Calculated properties

compound, symmetry, system, experiment, theory, remark, highest zone-center phonon [cm⁻¹]
InScN2, P-4m2, on the lattice of InGaN2, -, PET-OMAD-S (machine-learned potential), without LO-TO splitting, 677
ZrMoS4, P-6m2, -, -, GFN1-xTB (tight binding), doubtful: it relaxed to a cell whose proportions differ from the given one's by over 8%; without LO-TO splitting, 364
Pb2Si3C3Sn2, "R3m, no. 160", -, -, MACE-MPA-0 (machine-learned potential), without LO-TO splitting, 671
Pb2CdS2Se, "P3m1, no. 156", -, -, LDA, without LO-TO splitting, 236
intermetallic Ni3Ru4, "I4/mmm, no. 139", -, -, MACE-MPA-0 (machine-learned potential), without LO-TO splitting, 226
RuFeTe2Se2, "P2/m, no. 10", +0.5% biaxial strain parallel to (100), -, PBE, doubtful; without LO-TO splitting, 284
α-quartz SiO2, -, at 3 GPa, "SiO2 (P3221) at ambient pressure: highest zone-centre phonon = 1157 cm⁻¹ (1.5 K, infrared reflectivity fit)", LDA, without LO-TO splitting, 1135
LaHF, "F-43m, no. 216", at 12 GPa, -, PBEsol, without LO-TO splitting, 1013